formula  symmetry  case  functional  remark  result  experiment
Ni$_3$Co$_3$Fe$_2$  P-4m2  biaxially strained by +2.25% in the (001) plane, cell otherwise fixed  MEAM (force field)  -  energy difference ΔE with respect to the unstrained lattice 14.73 meV atom⁻¹; ⟨σ$_∥$⟩ (tension positive) 8.768 GPa  -
Cr3Mn3Bi2  P-6m2  -  PBEsol  -  net magnetic moment μ 0.80 μB per atom  -
ε-iron monosilicide  -  -  SevenNet-l3i5 (machine-learned potential)  -  volume per atom 11.0 A^3/atom  -
TiSiC$_2$  P3m1  (0001) biaxial strain, ε = +1%  PBE  without LO-TO splitting  maximum zone-center phonon frequency (no LO-TO splitting) 708 cm⁻¹  -
ordered Ga$_{0.75}$Al$_{0.25}$N  R-3m  (0001) biaxial strain, ε = +1.5%  rVV10  -  hole effective mass (harmonic mean over directions) 0.737 m_e  -
Sn2Si4CGe5  P1  -  r²SCAN  -  volume per atom 21.3 A^3/atom  -
Sb$_2$SeTe$_2$  R3m  -  PET-OMAD-S+D3(BJ) (machine-learned potential)  -  bulk modulus B 51 GPa  Sb2SeTe2 (R-3m): bulk modulus = 44 GPa (powder, high-pressure X-ray diffraction)
AlSc$_3$O$_6$  Cm  at the lattice parameters of Ga$_3$AlO$_6$  PBE  -  average nearest-neighbour interatomic distance 1.858 Å; average distance from the Sc site to the atoms in its nearest-neighbour shell 2.016 Å  -